DFT-PBEsol run on W2PtPd3 [Pmm2] (remark: without LO-TO splitting) finished: top optical phonon = 224 cm⁻¹
MACE-MPA-0 (machine-learned potential) run on Mo2CrMn3 [R-3m], +0.5% (0001) biaxial strain (remark: without LO-TO splitting) finished: top optical phonon = 250 cm⁻¹
PET-MAD-S 1.6 (machine-learned potential) run on K3NaN4Br2 [Cm], in the unit cell of K3NaN4Cl2 (remark: without LO-TO splitting) finished: top optical phonon = 1931 cm⁻¹
PET-OMAD-S (machine-learned potential) run on In3Ga2As4Sb [R3m], external pressure of 4.5 GPa (remark: without LO-TO splitting) finished: top optical phonon = 272 cm⁻¹
DFT-r2SCAN run on CsRbLiInH6 [P3m1] (remark: without LO-TO splitting) finished: top optical phonon = 1374 cm⁻¹
PET-OMat-S (machine-learned potential) run on Ag10InSn [C2/m] (remark: without LO-TO splitting) finished: top optical phonon = 151 cm⁻¹
SevenNet-0 (machine-learned potential) run on LiInSSe [I212121] (remark: without LO-TO splitting) finished: top optical phonon = 289 cm⁻¹
DFT-r2SCAN run on Cd3Al2Te6 [R3], in the unit cell of Zn3Al2Te6 (remark: without LO-TO splitting) finished: top optical phonon = 329 cm⁻¹
PET-OMAD-S (machine-learned potential) run on nickel monoaluminide (NiAl) [Pmmn] (remark: without LO-TO splitting) finished: top optical phonon = 382 cm⁻¹
GFN1-xTB (tight binding) run on CSi3 [Pmmn] (remark: without LO-TO splitting) finished: top optical phonon = 673 cm⁻¹
DFT-PBEsol run on Sc3Ru2Cd [P4/mmm] (remark: without LO-TO splitting) finished: top optical phonon = 307 cm⁻¹
DFT-PBEsol run on Ca2Si3GeO10 [P-1] (remark: without LO-TO splitting) finished: top optical phonon = 979 cm⁻¹
DFT-PBEsol run on NaO2Cl [C2/c], -0.5% uniaxial strain along [001] (remark: without LO-TO splitting) finished: top optical phonon = 836 cm⁻¹
DFT-PBEsol run on kesterite-type copper zinc tin selenide, external pressure of 1.5 GPa (remark: without LO-TO splitting) finished: top optical phonon = 229 cm⁻¹ [experiment: Cu2ZnSnSe4 (I-4) at ambient pressure: highest zone-centre phonon 236 cm⁻¹ (powder, Raman)]
DFT-PBEsol run on RuCo2Ag [P3m1], external pressure of 6 GPa (remark: without LO-TO splitting) finished: top optical phonon = 329 cm⁻¹
DFT-r2SCAN run on MgCd3S3Te [Pmn21] (remark: without LO-TO splitting) finished: top optical phonon = 339 cm⁻¹